Relaxed structures from a DFT study of Fe on Ga's site in Ga2O3 (R-3c)

They can include metastable forms and reference structures, such as a clean host or a free molecule. Learned potentials proposed many of the starting structures, and made any amorphous part.

A periodic cell (FeGa75O114, atomic moments summing to 4.8 μB), relaxed in r2SCAN:
190
Lattice="7.4783 10.0743 4.4812 12.4638 -1.4392 -4.4812 -4.9855 11.5135 -4.4812" pbc="T T T"
O 8.246 8.492 -7.852
O 5.724 10.202 -7.852
O 8.466 11.531 -7.853
Fe 7.479 10.074 -7.049
Ga 7.477 7.196 -6.421
Ga 4.986 11.515 -6.421
Ga 9.972 11.512 -6.422
O 9.215 4.447 -5.604
O 6.498 5.753 -5.602
O 11.483 5.759 -5.603
O 4.229 7.066 -5.602
O 9.217 7.069 -5.604
O 1.739 8.764 -5.604
O 6.721 8.751 -5.583
O 11.708 8.764 -5.602
O 4.007 10.071 -5.603
O 9.002 10.08 -5.582
O 1.738 11.384 -5.603
O 6.711 11.391 -5.582
O 11.711 11.386 -5.602
O 4.227 13.084 -5.603
O 9.212 13.082 -5.604
O 6.498 14.393 -5.601
O 11.483 14.391 -5.603
O 9.214 15.7 -5.604
Ga 7.479 4.315 -4.777
Ga 12.461 4.32 -4.778
Ga 0.004 8.637 -4.778
Ga 4.985 8.632 -4.769
Ga 9.974 8.636 -4.769
Ga 2.492 12.954 -4.777
Ga 7.476 12.955 -4.769
Ga 12.466 12.953 -4.777
Ga 9.971 17.266 -4.778
Ga 12.459 1.447 -4.194
Ga 4.985 5.756 -4.188
Ga 9.969 5.757 -4.187
Ga -2.484 10.076 -4.194
Ga 2.493 10.076 -4.187
Ga 7.478 10.075 -4.193
Ga 12.465 10.076 -4.188
Ga 4.984 14.393 -4.188
Ga 9.972 14.392 -4.187
Ga 12.46 18.702 -4.194
O 8.456 0.005 -3.361
O 10.727 1.309 -3.361
O 8.234 3.007 -3.362
O 13.218 3.01 -3.364
O 5.965 4.317 -3.363
O 10.949 4.317 -3.363
O 3.249 5.63 -3.362
O 8.234 5.629 -3.362
O 13.218 5.629 -3.361
O 0.758 7.327 -3.361
O 5.737 7.319 -3.354
O 10.727 7.323 -3.36
O -1.509 8.636 -3.365
O 3.471 8.637 -3.36
O 8.461 8.635 -3.358
O 13.443 8.635 -3.363
O 0.756 9.949 -3.363
O 5.741 9.944 -3.357
O 10.735 9.945 -3.354
O -1.737 11.645 -3.361
O 3.25 11.644 -3.363
O 8.234 11.645 -3.358
O 13.222 11.643 -3.362
O 0.98 12.954 -3.363
O 5.963 12.96 -3.355
O 10.952 12.952 -3.363
O -1.731 14.264 -3.36
O 3.248 14.265 -3.362
O 8.236 14.265 -3.36
O 13.221 14.264 -3.362
O 5.744 15.96 -3.362
O 10.73 15.96 -3.363
O 15.711 15.957 -3.36
O 8.459 17.269 -3.362
O 13.446 17.271 -3.361
O 10.727 18.579 -3.364
Ga 4.985 2.881 -2.535
Ga 9.97 2.88 -2.534
Ga 14.956 2.877 -2.538
Ga -2.493 7.199 -2.538
Ga 2.493 7.197 -2.534
Ga 7.478 7.199 -2.537
Ga 12.463 7.197 -2.534
Ga 0.002 11.515 -2.534
Ga 4.988 11.513 -2.537
Ga 9.969 11.513 -2.537
Ga 14.956 11.513 -2.535
Ga 2.495 15.832 -2.535
Ga 7.479 15.831 -2.534
Ga 12.463 15.829 -2.534
Ga 9.973 20.149 -2.538
Ga 4.988 0.001 -1.948
Ga 2.493 4.321 -1.95
Ga 7.478 4.318 -1.949
Ga 12.461 4.317 -1.948
Ga 0.001 8.637 -1.948
Ga 4.987 8.634 -1.945
Ga 9.971 8.636 -1.945
Ga 14.953 8.633 -1.949
Ga 2.494 12.952 -1.949
Ga 7.477 12.952 -1.945
Ga 12.463 12.952 -1.949
Ga 17.447 12.954 -1.948
Ga 0 17.267 -1.948
Ga 4.989 17.268 -1.949
Ga 9.972 17.268 -1.948
O 4.23 1.568 -1.121
O 1.511 2.882 -1.127
O 6.498 2.879 -1.121
O -0.757 4.188 -1.123
O 4.228 4.189 -1.121
O 9.214 4.19 -1.122
O 1.734 5.886 -1.122
O 6.722 5.884 -1.122
O 11.708 5.885 -1.121
O 16.694 5.884 -1.123
O 4.004 7.195 -1.118
O 8.992 7.195 -1.12
O 13.977 7.193 -1.121
O 1.736 8.506 -1.12
O 6.722 8.504 -1.118
O 11.709 8.505 -1.119
O 16.691 8.502 -1.127
O 4.229 10.202 -1.121
O 9.217 10.204 -1.118
O 14.201 10.201 -1.121
O 1.515 11.513 -1.12
O 6.497 11.514 -1.117
O 11.485 11.513 -1.121
O 16.469 11.513 -1.12
O 4.229 12.825 -1.121
O 9.215 12.824 -1.121
O 14.2 12.823 -1.122
O 1.738 14.52 -1.122
O 6.723 14.522 -1.119
O 11.706 14.518 -1.121
O 4.007 15.832 -1.12
O 8.992 15.832 -1.12
O 1.737 17.14 -1.121
O 6.724 17.143 -1.122
O 4.233 18.838 -1.127
O 6.499 20.15 -1.123
Ga 2.495 1.447 -0.297
Ga 4.985 5.756 -0.297
Ga 9.972 5.757 -0.295
Ga 2.494 10.074 -0.295
Ga 7.479 10.074 -0.299
Ga 12.465 10.074 -0.297
Ga 17.442 10.072 -0.297
Ga 4.986 14.393 -0.297
Ga 9.971 14.392 -0.295
Ga 2.499 18.704 -0.297
Ga 4.987 2.881 0.295
Ga 2.49 7.195 0.295
Ga 7.478 7.194 0.293
Ga 12.466 7.195 0.295
Ga 4.983 11.515 0.293
Ga 9.973 11.515 0.292
Ga 14.954 11.514 0.295
Ga 2.494 15.829 0.295
Ga 7.478 15.834 0.295
O 5.744 4.448 1.12
O 3.473 5.756 1.119
O 8.459 5.757 1.12
O 5.743 7.066 1.121
O 10.73 7.068 1.119
O 3.248 8.763 1.119
O 8.234 8.764 1.119
O 13.222 8.765 1.12
O 5.966 10.076 1.118
O 10.952 10.076 1.12
O 3.249 11.385 1.121
O 8.236 11.384 1.119
O 13.218 11.386 1.12
O 5.74 13.082 1.12
O 10.727 13.083 1.12
O 3.473 14.39 1.119
O 8.457 14.394 1.118
O 5.741 15.704 1.12
Ga 4.987 8.636 1.94
Ga 9.971 8.637 1.94
Ga 7.478 12.952 1.94
Ga 7.478 10.074 2.531
O 6.501 8.632 3.36
O 9.217 9.949 3.36
O 6.718 11.642 3.36

A periodic cell (FeGa75O114, charge +2, atomic moments summing to 2.9 μB), relaxed in r2SCAN:
190
Lattice="7.4783 10.0743 4.4812 12.4638 -1.4392 -4.4812 -4.9855 11.5135 -4.4812" pbc="T T T"
O 8.213 8.665 -7.763
O 5.894 10.145 -7.764
O 8.335 11.414 -7.765
Fe 7.48 10.075 -6.897
Ga 7.467 7.159 -6.425
Ga 4.961 11.545 -6.424
Ga 10.012 11.521 -6.425
O 9.209 4.463 -5.616
O 6.495 5.753 -5.603
O 11.476 5.763 -5.604
O 4.246 7.077 -5.611
O 9.199 7.088 -5.622
O 1.748 8.769 -5.604
O 6.759 8.793 -5.622
O 11.692 8.772 -5.611
O 4.034 10.08 -5.623
O 8.95 10.092 -5.623
O 6.73 11.34 -5.622
O 1.755 11.382 -5.615
O 11.715 11.383 -5.603
O 4.228 13.088 -5.602
O 9.207 13.056 -5.622
O 6.5 14.374 -5.61
O 11.474 14.379 -5.615
O 9.216 15.691 -5.604
Ga 7.479 4.31 -4.773
Ga 12.46 4.318 -4.782
Ga 0.004 8.639 -4.782
Ga 4.962 8.643 -4.765
Ga 9.978 8.611 -4.765
Ga 2.488 12.958 -4.773
Ga 7.498 12.971 -4.765
Ga 12.472 12.956 -4.773
Ga 9.974 17.267 -4.782
Ga 12.437 1.44 -4.206
Ga 9.97 5.747 -4.188
Ga 4.985 5.757 -4.185
Ga -2.476 10.098 -4.207
Ga 2.486 10.082 -4.188
Ga 12.466 10.073 -4.185
Ga 4.988 14.394 -4.185
Ga 9.983 14.395 -4.188
Ga 12.478 18.684 -4.207
Ga 7.479 10.075 -4.087
O 8.505 -0.029 -3.381
O 10.717 1.28 -3.362
O 8.239 3.001 -3.363
O 13.209 2.978 -3.364
O 5.969 4.32 -3.362
O 10.953 4.308 -3.368
O 3.252 5.632 -3.361
O 8.238 5.625 -3.366
O 13.217 5.616 -3.361
O 0.75 7.336 -3.361
O 5.757 7.345 -3.388
O 10.722 7.322 -3.366
O 3.475 8.643 -3.366
O 8.46 8.627 -3.371
O 13.442 8.634 -3.361
O -1.531 8.661 -3.365
O 10.706 9.948 -3.388
O 0.749 9.95 -3.368
O 5.735 9.95 -3.371
O 3.247 11.644 -3.365
O 8.243 11.648 -3.371
O 13.218 11.643 -3.362
O -1.755 11.668 -3.362
O 5.976 12.932 -3.387
O 0.974 12.954 -3.363
O 10.955 12.956 -3.366
O -1.782 14.239 -3.381
O 3.252 14.261 -3.362
O 8.243 14.259 -3.366
O 13.227 14.27 -3.363
O 5.746 15.958 -3.361
O 10.737 15.966 -3.368
O 15.718 16.014 -3.381
O 8.473 17.273 -3.361
O 13.477 17.275 -3.362
O 10.761 18.586 -3.365
Ga 4.993 2.88 -2.542
Ga 9.97 2.885 -2.535
Ga 14.944 2.88 -2.544
Ga -2.484 7.207 -2.544
Ga 2.49 7.198 -2.536
Ga 7.482 7.184 -2.529
Ga 12.466 7.191 -2.536
Ga 0.008 11.513 -2.535
Ga 4.975 11.519 -2.528
Ga 9.982 11.522 -2.529
Ga 14.953 11.518 -2.542
Ga 2.492 15.825 -2.542
Ga 7.484 15.835 -2.537
Ga 12.461 15.826 -2.535
Ga 9.978 20.137 -2.544
Ga 5.004 -0.006 -1.964
Ga 17.448 12.971 -1.964
Ga -0.013 17.259 -1.964
Ga 2.491 4.317 -1.942
Ga 7.48 4.316 -1.945
Ga 12.461 4.314 -1.948
Ga 0 8.641 -1.948
Ga 4.984 8.633 -1.937
Ga 9.976 8.634 -1.937
Ga 14.96 8.633 -1.942
Ga 2.492 12.954 -1.944
Ga 7.479 12.957 -1.937
Ga 12.466 12.954 -1.945
Ga 4.988 17.273 -1.942
Ga 9.978 17.269 -1.948
O 4.256 1.562 -1.13
O 1.5 2.852 -1.092
O 6.5 2.881 -1.121
O -0.762 4.18 -1.123
O 4.224 4.178 -1.116
O 9.22 4.188 -1.122
O 1.731 5.882 -1.121
O 6.722 5.889 -1.125
O 11.71 5.884 -1.121
O 16.705 5.884 -1.123
O 4.003 7.196 -1.123
O 8.991 7.197 -1.118
O 13.984 7.193 -1.121
O 1.735 8.505 -1.121
O 6.726 8.507 -1.126
O 11.711 8.503 -1.123
O 16.725 8.507 -1.092
O 4.231 10.204 -1.118
O 9.214 10.205 -1.126
O 14.214 10.202 -1.115
O 1.512 11.511 -1.122
O 6.499 11.511 -1.126
O 11.483 11.511 -1.125
O 16.463 11.539 -1.13
O 4.234 12.823 -1.125
O 9.217 12.822 -1.118
O 14.2 12.823 -1.121
O 1.739 14.52 -1.121
O 6.725 14.524 -1.124
O 11.708 14.524 -1.122
O 4.001 15.843 -1.115
O 8.994 15.834 -1.121
O 1.719 17.122 -1.131
O 6.724 17.148 -1.121
O 4.214 18.864 -1.092
O 6.497 20.159 -1.123
Ga 2.544 1.438 -0.349
Ga 4.983 5.754 -0.304
Ga 9.974 5.756 -0.292
Ga 2.493 10.074 -0.292
Ga 7.48 10.075 -0.294
Ga 12.47 10.073 -0.304
Ga 17.426 10.119 -0.35
Ga 4.987 14.397 -0.304
Ga 9.973 14.394 -0.292
Ga 2.468 18.666 -0.35
Ga 4.985 2.881 0.292
Ga 2.488 7.196 0.295
Ga 7.48 7.195 0.295
Ga 12.468 7.191 0.295
Ga 4.985 11.514 0.295
Ga 9.973 11.515 0.295
Ga 14.957 11.511 0.292
Ga 2.497 15.832 0.293
Ga 7.483 15.836 0.295
O 5.735 4.443 1.115
O 3.468 5.751 1.115
O 8.461 5.762 1.13
O 5.745 7.066 1.12
O 10.729 7.065 1.129
O 3.249 8.766 1.129
O 8.235 8.768 1.131
O 13.23 8.763 1.116
O 5.97 10.074 1.13
O 10.954 10.077 1.12
O 3.254 11.381 1.131
O 8.234 11.383 1.131
O 13.23 11.38 1.115
O 5.741 13.082 1.12
O 10.724 13.081 1.13
O 3.475 14.401 1.114
O 8.462 14.393 1.129
O 5.741 15.711 1.115
Ga 4.987 8.629 1.932
Ga 9.978 8.639 1.932
Ga 7.474 12.956 1.932
Ga 7.48 10.074 2.531
O 6.515 8.633 3.38
O 9.211 9.959 3.38
O 6.713 11.631 3.381

A periodic cell (FeGa31O48, net moment 5 μB), relaxed in HSE06 with forces of up to 0.17 eV/Å left:
80
Lattice="-4.9855 -8.6352 0 -9.971 0 0 -4.9855 -2.8784 -8.9624" pbc="T T T"
Ga -14.954 -8.636 -8.665
Ga -9.97 -8.628 -8.675
Ga -12.452 -4.321 -8.675
Ga -7.482 -4.324 -8.675
O -8.98 -10.057 -7.852
O -14.184 -4.464 -7.852
O -6.739 -2.75 -7.852
O -13.977 -10.072 -7.842
O -16.685 -8.761 -7.842
O -11.702 -8.765 -7.841
O -14.199 -7.071 -7.842
O -9.212 -7.064 -7.843
O -11.48 -5.76 -7.845
O -6.495 -5.756 -7.841
O -9.213 -4.446 -7.844
O -11.707 -2.749 -7.84
Ga -12.463 -7.196 -7.018
Ga -7.476 -7.199 -7.019
Ga -9.967 -2.879 -7.019
Fe -4.982 -2.881 -7.047
Ga -17.442 -10.076 -6.423
Ga -12.464 -10.071 -6.422
Ga -14.957 -5.763 -6.423
Ga -9.969 -5.758 -6.428
O -15.706 -10.207 -5.601
O -10.737 -10.199 -5.584
O -13.221 -8.506 -5.6
O -8.236 -8.511 -5.603
O -15.937 -7.201 -5.6
O -10.95 -7.196 -5.602
O -13.218 -5.886 -5.604
O -8.233 -5.891 -5.603
O -10.725 -4.192 -5.602
O -5.742 -4.205 -5.585
O -13.429 -2.873 -5.584
O -8.453 -2.881 -5.603
Ga -14.955 -8.637 -4.777
Ga -9.971 -8.634 -4.775
Ga -12.459 -4.32 -4.775
Ga -7.478 -4.323 -4.774
Ga -12.462 -7.196 -4.185
Ga -7.476 -7.198 -4.185
Ga -9.967 -2.879 -4.185
Ga -4.983 -2.88 -4.194
O -11.485 -8.632 -3.356
O -6.496 -8.637 -3.362
O -14.197 -7.324 -3.361
O -9.211 -7.323 -3.363
O -11.705 -5.627 -3.362
O -6.722 -5.632 -3.355
O -8.99 -4.32 -3.363
O -4.001 -4.319 -3.361
O -11.698 -3.007 -3.356
O -6.719 -3.009 -3.36
O -9.212 -1.309 -3.361
O -4.228 -1.309 -3.36
Ga -9.969 -5.758 -2.536
Ga -4.982 -5.757 -2.54
Ga -7.476 -1.442 -2.541
Ga -2.491 -1.441 -2.541
Ga -14.954 -8.637 -1.944
Ga -9.97 -8.638 -1.949
Ga -12.461 -4.317 -1.948
Ga -7.475 -4.32 -1.948
O -13.217 -8.764 -1.119
O -8.235 -8.768 -1.127
O -10.725 -7.071 -1.121
O -5.743 -7.072 -1.119
O -13.44 -5.756 -1.126
O -8.456 -5.758 -1.12
O -10.725 -4.45 -1.122
O -5.739 -4.45 -1.121
O -8.232 -2.755 -1.127
O -3.248 -2.752 -1.12
O -10.947 -1.442 -1.119
O -5.963 -1.442 -1.121
Ga -12.458 -7.191 -0.299
Ga -7.483 -7.199 -0.299
Ga -9.965 -2.886 -0.3
Ga -4.984 -2.88 -0.298

A periodic cell (FeGa31O48, charge -1, net moment 4 μB), relaxed in HSE06:
80
Lattice="-4.9855 -8.6352 0 -9.971 0 0 -4.9855 -2.8784 -8.9624" pbc="T T T"
Ga -14.951 -8.632 -8.664
Ga -9.961 -8.631 -8.663
Ga -12.453 -4.328 -8.67
Ga -7.488 -4.311 -8.66
O -8.908 -9.982 -7.884
O -14.163 -4.536 -7.881
O -6.834 -2.721 -7.887
O -14.006 -10.061 -7.836
O -11.696 -8.755 -7.843
O -16.661 -8.74 -7.838
O -14.197 -7.087 -7.837
O -9.206 -7.052 -7.842
O -11.477 -5.769 -7.843
O -6.501 -5.75 -7.84
O -9.228 -4.445 -7.842
O -11.705 -2.758 -7.843
Fe -4.965 -2.897 -7.069
Ga -12.468 -7.204 -7.017
Ga -7.468 -7.198 -7.017
Ga -9.973 -2.87 -7.016
Ga -17.474 -10.082 -6.436
Ga -12.445 -10.094 -6.442
Ga -9.97 -5.758 -6.43
Ga -14.953 -5.735 -6.426
O -15.718 -10.206 -5.6
O -10.746 -10.184 -5.565
O -13.215 -8.518 -5.601
O -8.235 -8.501 -5.596
O -15.933 -7.194 -5.597
O -10.949 -7.195 -5.599
O -13.212 -5.89 -5.599
O -8.239 -5.893 -5.599
O -10.723 -4.195 -5.598
O -8.463 -2.882 -5.595
O -5.766 -4.245 -5.535
O -13.386 -2.867 -5.539
Ga -14.954 -8.638 -4.788
Ga -9.975 -8.639 -4.774
Ga -12.455 -4.317 -4.77
Ga -7.485 -4.328 -4.769
Ga -12.463 -7.197 -4.188
Ga -7.477 -7.201 -4.186
Ga -9.967 -2.876 -4.187
Ga -4.982 -2.889 -4.241
O -6.496 -8.639 -3.364
O -14.197 -7.325 -3.366
O -9.217 -7.319 -3.365
O -11.698 -5.627 -3.368
O -8.991 -4.324 -3.365
O -4 -4.316 -3.356
O -6.715 -3.012 -3.357
O -9.212 -1.309 -3.363
O -4.237 -1.313 -3.361
O -11.492 -8.628 -3.346
O -6.73 -5.647 -3.332
O -11.684 -3.004 -3.334
Ga -9.969 -5.759 -2.531
Ga -4.976 -5.755 -2.538
Ga -7.475 -1.451 -2.54
Ga -2.501 -1.437 -2.539
Ga -9.98 -8.638 -1.954
Ga -12.457 -4.307 -1.95
Ga -14.953 -8.637 -1.943
Ga -7.468 -4.329 -1.948
O -8.25 -8.767 -1.152
O -13.43 -5.742 -1.151
O -13.217 -8.769 -1.122
O -10.734 -7.069 -1.125
O -5.734 -7.071 -1.121
O -8.454 -5.766 -1.119
O -10.719 -4.444 -1.123
O -5.735 -4.45 -1.117
O -8.227 -2.767 -1.145
O -3.248 -2.748 -1.115
O -10.951 -1.436 -1.119
O -5.965 -1.445 -1.119
Ga -12.469 -7.179 -0.292
Ga -7.482 -7.214 -0.292
Ga -9.955 -2.879 -0.293
Ga -4.982 -2.881 -0.296

A periodic cell (FeGa31O48, charge +3), relaxed in HSE06 with forces of up to 0.10 eV/Å left:
80
Lattice="-4.9855 -8.6352 0 -9.971 0 0 -4.9855 -2.8784 -8.9624" pbc="T T T"
Ga -14.956 -8.633 -8.667
Ga -10.038 -8.596 -8.718
Ga -7.482 -4.398 -8.722
Ga -12.389 -4.281 -8.718
O -13.922 -10.084 -7.867
O -16.729 -8.8 -7.868
O -9.235 -7.084 -7.862
O -14.215 -7.01 -7.867
O -11.488 -5.731 -7.862
O -9.188 -4.451 -7.862
O -11.736 -8.785 -7.846
O -6.462 -5.769 -7.85
O -11.713 -2.71 -7.849
O -9.21 -10.211 -7.733
O -14.202 -4.194 -7.722
O -6.48 -2.863 -7.744
Ga -12.465 -7.16 -7.034
Ga -7.508 -7.214 -7.036
Ga -9.939 -2.893 -7.037
Fe -4.981 -2.885 -6.966
Ga -17.364 -10.082 -6.395
Ga -12.498 -9.992 -6.393
Ga -15.005 -5.829 -6.392
Ga -9.972 -5.756 -6.427
O -8.248 -8.548 -5.654
O -13.247 -5.857 -5.651
O -8.411 -2.871 -5.662
O -10.727 -10.267 -5.631
O -15.661 -10.211 -5.603
O -13.244 -8.463 -5.601
O -15.964 -7.239 -5.602
O -10.96 -7.201 -5.624
O -8.226 -5.893 -5.627
O -10.728 -4.178 -5.625
O -5.689 -4.16 -5.637
O -13.494 -2.846 -5.638
Ga -9.952 -8.622 -4.795
Ga -12.463 -4.337 -4.794
Ga -7.498 -4.31 -4.797
Ga -14.957 -8.637 -4.743
Ga -12.463 -7.206 -4.192
Ga -7.469 -7.188 -4.193
Ga -9.985 -2.875 -4.191
Ga -4.986 -2.878 -4.117
O -11.476 -8.653 -3.4
O -9.196 -7.333 -3.381
O -11.725 -5.638 -3.378
O -6.715 -5.609 -3.401
O -8.992 -4.297 -3.381
O -4.006 -4.328 -3.37
O -11.725 -3.01 -3.396
O -6.732 -3.004 -3.369
O -4.219 -1.304 -3.368
O -6.499 -8.636 -3.35
O -14.199 -7.324 -3.347
O -9.216 -1.31 -3.35
Ga -9.97 -5.757 -2.59
Ga -5.001 -5.763 -2.568
Ga -7.479 -1.427 -2.567
Ga -2.48 -1.45 -2.57
Ga -9.931 -8.651 -1.967
Ga -12.497 -4.345 -1.967
Ga -7.485 -4.275 -1.968
Ga -14.959 -8.634 -1.931
O -10.663 -7.08 -1.151
O -8.482 -5.694 -1.151
O -10.769 -4.5 -1.151
O -8.187 -8.77 -1.081
O -13.224 -8.731 -1.078
O -5.775 -7.086 -1.083
O -13.472 -5.798 -1.081
O -5.753 -4.446 -1.146
O -3.248 -2.763 -1.145
O -8.256 -2.704 -1.081
O -10.92 -1.454 -1.081
O -5.957 -1.432 -1.146
Ga -12.363 -7.181 -0.388
Ga -7.544 -7.117 -0.389
Ga -10.01 -2.973 -0.39
Ga -4.987 -2.881 -0.31

A periodic cell (FeGa31O48, charge +3, net moment 2 μB), relaxed in HSE06 with forces of up to 0.12 eV/Å left:
80
Lattice="-4.9855 -8.6352 0 -9.971 0 0 -4.9855 -2.8784 -8.9624" pbc="T T T"
Ga -10.059 -8.551 -8.767
Ga -14.941 -8.625 -8.673
Ga -7.461 -4.365 -8.702
Ga -12.438 -4.271 -8.695
O -13.93 -10.088 -7.874
O -16.715 -8.801 -7.879
O -11.731 -8.776 -7.862
O -9.243 -7.077 -7.872
O -14.196 -7.025 -7.878
O -11.497 -5.725 -7.864
O -9.191 -4.449 -7.862
O -6.469 -5.784 -7.85
O -11.725 -2.704 -7.842
O -9.244 -10.161 -7.7
O -14.251 -4.266 -7.746
O -6.565 -2.876 -7.71
Ga -7.513 -7.222 -7.058
Ga -12.452 -7.168 -7.035
Ga -9.941 -2.9 -7.037
Fe -5.048 -2.991 -6.832
Ga -17.347 -10.099 -6.397
Ga -12.496 -10.028 -6.434
Ga -14.979 -5.87 -6.434
Ga -9.973 -5.758 -6.436
O -8.258 -8.574 -5.689
O -10.717 -10.266 -5.641
O -15.66 -10.212 -5.599
O -13.227 -8.488 -5.613
O -15.96 -7.248 -5.614
O -10.951 -7.206 -5.625
O -13.243 -5.88 -5.638
O -8.226 -5.903 -5.631
O -10.729 -4.184 -5.625
O -5.7 -4.196 -5.614
O -13.499 -2.877 -5.622
O -8.43 -2.874 -5.635
Ga -9.945 -8.614 -4.791
Ga -12.451 -4.354 -4.791
Ga -7.534 -4.32 -4.785
Ga -14.941 -8.637 -4.746
Ga -12.459 -7.208 -4.202
Ga -7.458 -7.187 -4.204
Ga -9.979 -2.865 -4.19
Ga -4.966 -2.872 -4.045
O -11.469 -8.649 -3.394
O -6.492 -8.628 -3.363
O -14.192 -7.325 -3.36
O -9.189 -7.33 -3.398
O -11.721 -5.638 -3.372
O -6.715 -5.601 -3.409
O -8.992 -4.293 -3.374
O -3.997 -4.335 -3.365
O -11.724 -3.009 -3.401
O -6.726 -2.999 -3.378
O -4.204 -1.297 -3.362
O -9.208 -1.298 -3.343
Ga -9.965 -5.755 -2.586
Ga -4.999 -5.771 -2.587
Ga -7.474 -1.422 -2.564
Ga -2.456 -1.443 -2.557
Ga -9.921 -8.65 -1.966
Ga -12.487 -4.329 -1.957
Ga -7.489 -4.27 -1.962
Ga -14.957 -8.627 -1.926
O -10.643 -7.074 -1.161
O -8.468 -5.702 -1.153
O -5.746 -4.415 -1.167
O -8.19 -8.764 -1.09
O -5.766 -7.062 -1.105
O -13.466 -5.783 -1.087
O -10.754 -4.484 -1.147
O -8.254 -2.692 -1.095
O -3.25 -2.748 -1.141
O -10.937 -1.449 -1.11
O -5.973 -1.409 -1.14
O -13.242 -8.693 -1.04
Ga -12.333 -7.155 -0.41
Ga -7.526 -7.133 -0.384
Ga -10.006 -2.938 -0.38
Ga -4.987 -2.845 -0.307

A periodic cell (FeGa31O48, charge +3, net moment 4 μB), relaxed in HSE06:
80
Lattice="-4.9855 -8.6352 0 -9.971 0 0 -4.9855 -2.8784 -8.9624" pbc="T T T"
Ga -14.952 -8.634 -8.669
Ga -10.005 -8.644 -8.688
Ga -12.449 -4.291 -8.687
Ga -7.451 -4.345 -8.679
O -13.935 -10.088 -7.861
O -16.721 -8.79 -7.86
O -14.207 -7.027 -7.861
O -9.119 -10.186 -7.751
O -11.724 -8.779 -7.849
O -9.224 -7.088 -7.849
O -6.468 -5.766 -7.849
O -11.485 -5.733 -7.846
O -9.185 -4.45 -7.847
O -6.554 -2.81 -7.75
O -11.707 -2.725 -7.845
O -14.225 -4.274 -7.748
Ga -12.461 -7.18 -7.034
Ga -7.484 -7.198 -7.034
Ga -9.952 -2.886 -7.041
Fe -4.983 -2.882 -6.888
Ga -17.41 -10.073 -6.431
Ga -12.483 -10.037 -6.426
Ga -14.968 -5.8 -6.423
Ga -9.971 -5.762 -6.428
O -10.716 -10.255 -5.622
O -15.694 -10.214 -5.609
O -13.228 -8.494 -5.61
O -8.236 -8.528 -5.621
O -15.948 -7.217 -5.61
O -10.951 -7.205 -5.615
O -13.232 -5.879 -5.624
O -8.226 -5.888 -5.617
O -10.734 -4.184 -5.609
O -5.7 -4.159 -5.622
O -13.492 -2.86 -5.622
O -8.442 -2.873 -5.628
Ga -14.949 -8.634 -4.754
Ga -9.952 -8.617 -4.774
Ga -12.47 -4.348 -4.777
Ga -7.5 -4.31 -4.77
Ga -12.466 -7.211 -4.19
Ga -7.461 -7.19 -4.182
Ga -9.974 -2.873 -4.177
Ga -4.987 -2.879 -4.071
O -11.462 -8.649 -3.392
O -6.493 -8.635 -3.358
O -14.196 -7.326 -3.357
O -9.194 -7.328 -3.366
O -11.715 -5.638 -3.365
O -6.715 -5.605 -3.394
O -8.993 -4.302 -3.367
O -4.002 -4.332 -3.356
O -11.726 -3.012 -3.398
O -6.734 -2.999 -3.358
O -9.215 -1.309 -3.358
O -4.208 -1.305 -3.354
Ga -9.964 -5.755 -2.562
Ga -5.002 -5.773 -2.545
Ga -7.481 -1.419 -2.542
Ga -2.467 -1.444 -2.541
Ga -14.951 -8.634 -1.93
Ga -9.945 -8.647 -1.942
Ga -12.49 -4.344 -1.937
Ga -7.48 -4.286 -1.941
O -13.209 -8.751 -1.114
O -8.196 -8.77 -1.081
O -10.688 -7.076 -1.134
O -5.761 -7.073 -1.114
O -13.463 -5.793 -1.084
O -8.471 -5.72 -1.138
O -10.753 -4.481 -1.139
O -5.746 -4.45 -1.13
O -3.245 -2.762 -1.123
O -8.253 -2.718 -1.084
O -10.94 -1.456 -1.116
O -5.96 -1.434 -1.127
Ga -12.405 -7.203 -0.359
Ga -7.502 -7.14 -0.357
Ga -10.001 -2.933 -0.356
Ga -4.991 -2.88 -0.309
